First-principles data

r2SCAN+rVV10 predicts that WS2 (P63/mmc) (constrained to the WSe2 lattice) has a mean distance to the closest neighbouring atom of 2.443 Å and a mean distance between the sulfur site and the 3 closest atoms of 2.443 Å.

vdW-DF2 predicts that TaP (I41md) (uniaxial strain ε = -1.2% along [001]) has a calculated bandgap of 0.0 eV. Measurements on unstrained TaP (I41md) find a band gap of 0 eV (metallic, no gap).